At the r²SCAN level, cubic KZn13 (Fm-3c, #226) shows a volume of 16.0 Å³/atom. Measurements on KZn13 (Fm-3c) find a volume of 16.94 Å³/atom (diffraction).